EAM (force field) run on trigonal CoPtNi [P3m1, No. 156] finished: arithmetic mean of the Voigt and Reuss shear moduli = 57.77 GPa, Young's modulus E in the Hill approximation = 157.2 GPa, single-crystal elastic constant C11 = 288.2 GPa, single-crystal elastic constant C12 = 155.9 GPa, single-crystal elastic constant C13 = 129.4 GPa, single-crystal elastic constant C33 = 280.6 GPa
MACE-MPA-0 (machine-learned potential) run on triclinic Ge₂SnSiO₈ [P1, No. 1], superlattice period 1 + 1 finished: arithmetic mean of the Voigt and Reuss shear moduli = 22.66 GPa, Young's modulus E in the Hill approximation = 47.50 GPa, maximum zone-centre vibrational frequency of the computational cell = 993.8 cm-1, Poisson's ratio (Voigt–Reuss–Hill average) = 0.048, longitudinal sound velocity vl (polycrystalline) = 3.740 km s⁻¹, transverse sound velocity vt of the polycrystalline aggregate = 2.576 km s⁻¹
MACE-MPA-0 (machine-learned potential) run on Cd2SeSO8 [C2/m], 2 + 2 superlattice finished: arithmetic mean of the Voigt and Reuss shear moduli = 22.61 GPa, Young's modulus E in the Hill approximation = 59.07 GPa, Poisson's ratio (Voigt–Reuss–Hill average) = 0.306, longitudinal sound velocity vl (polycrystalline) = 4.292 km s⁻¹, transverse sound velocity vt of the polycrystalline aggregate = 2.268 km s⁻¹, Debye temperature from elastic constants = 308.8 K
PET-OMAD-S (machine-learned potential) run on CsSnBrCl2 [P4/mmm] finished: arithmetic mean of the Voigt and Reuss shear moduli = 9.65 GPa, Young's modulus E in the Hill approximation = 25.55 GPa, single-crystal elastic constant C11 = 56.29 GPa, single-crystal elastic constant C12 = 9.53 GPa, single-crystal elastic constant C13 = 8.11 GPa, single-crystal elastic constant C33 = 53.45 GPa
LDA run on orthorhombic In₂Al₂SbAsP₂ [Pmm2, No. 25], superlattice period 1 + 1 finished: arithmetic mean of the Voigt and Reuss shear moduli = 34.60 GPa, Young's modulus E in the Hill approximation = 88.71 GPa
RPBE run on trigonal Ba₂AgAuBi₂ [P3̄m1, No. 164], superlattice period 2 + 2 finished: arithmetic mean of the Voigt and Reuss shear moduli = 20.44 GPa, Young's modulus E in the Hill approximation = 51.16 GPa, Poisson's ratio (Voigt–Reuss–Hill average) = 0.251, longitudinal sound velocity vl (polycrystalline) = 2.808 km s⁻¹, transverse sound velocity vt of the polycrystalline aggregate = 1.618 km s⁻¹, Debye temperature from elastic constants = 163.0 K
PET-OMat-S (machine-learned potential) run on Al6SnAu [P4/mmm], 1 + 1 superlattice finished: arithmetic mean of the Voigt and Reuss shear moduli = 14.42 GPa, Young's modulus E in the Hill approximation = 40.39 GPa, Poisson's ratio (Voigt–Reuss–Hill average) = 0.401, longitudinal sound velocity vl (polycrystalline) = 3.984 km s⁻¹, transverse sound velocity vt of the polycrystalline aggregate = 1.623 km s⁻¹, Debye temperature from elastic constants = 208.3 K
MACE-MPA-0 (machine-learned potential) run on TaNbCN [Pmm2], 1 + 1 superlattice finished: arithmetic mean of the Voigt and Reuss shear moduli = 117.6 GPa, Young's modulus E in the Hill approximation = 313.9 GPa, maximum zone-centre vibrational frequency of the computational cell = 532.8 cm-1
GFN1-xTB (tight binding) run on 2H-WSe₂ [P6₃/mmc, No. 194] finished: arithmetic mean of the Voigt and Reuss shear moduli = 40.05 GPa, Young's modulus E in the Hill approximation = 96.67 GPa, single-crystal elastic constant C11 = 183.2 GPa, single-crystal elastic constant C12 = 24.11 GPa, single-crystal elastic constant C13 = 11.90 GPa, single-crystal elastic constant C33 = 77.22 GPa [experiment: WSe2 (2H, P63/mmc): C33 52.1 GPa (few layers, 300 K, Raman spectroscopy with linear chain analysis); WSe2 (P63/mmc): Young's modulus 258.6 GPa (monolayer)]
PET-OMAD-S (machine-learned potential) run on ScInN2 [P3m1], 1 + 1 superlattice finished: arithmetic mean of the Voigt and Reuss shear moduli = 46.79 GPa, Young's modulus E in the Hill approximation = 126.2 GPa, maximum zone-centre vibrational frequency of the computational cell = 575.9 cm-1, Poisson's ratio (Voigt–Reuss–Hill average) = 0.349, longitudinal sound velocity vl (polycrystalline) = 6.184 km s⁻¹, transverse sound velocity vt of the polycrystalline aggregate = 2.977 km s⁻¹
SevenNet-l3i5 (machine-learned potential) run on hexagonal Cu₂ScGaO₄ [P6̄m2, No. 187], superlattice period 2 + 2 finished: arithmetic mean of the Voigt and Reuss shear moduli = 46.76 GPa, Young's modulus E in the Hill approximation = 126.6 GPa, Poisson's ratio (Voigt–Reuss–Hill average) = 0.354, longitudinal sound velocity vl (polycrystalline) = 6.297 km s⁻¹, transverse sound velocity vt of the polycrystalline aggregate = 2.997 km s⁻¹, Debye temperature from elastic constants = 436.1 K
MACE-MPA-0 (machine-learned potential) run on orthorhombic Ba₂CoAgAs₂ [Pmm2, No. 25] finished: arithmetic mean of the Voigt and Reuss shear moduli = 26.18 GPa, Young's modulus E in the Hill approximation = 65.23 GPa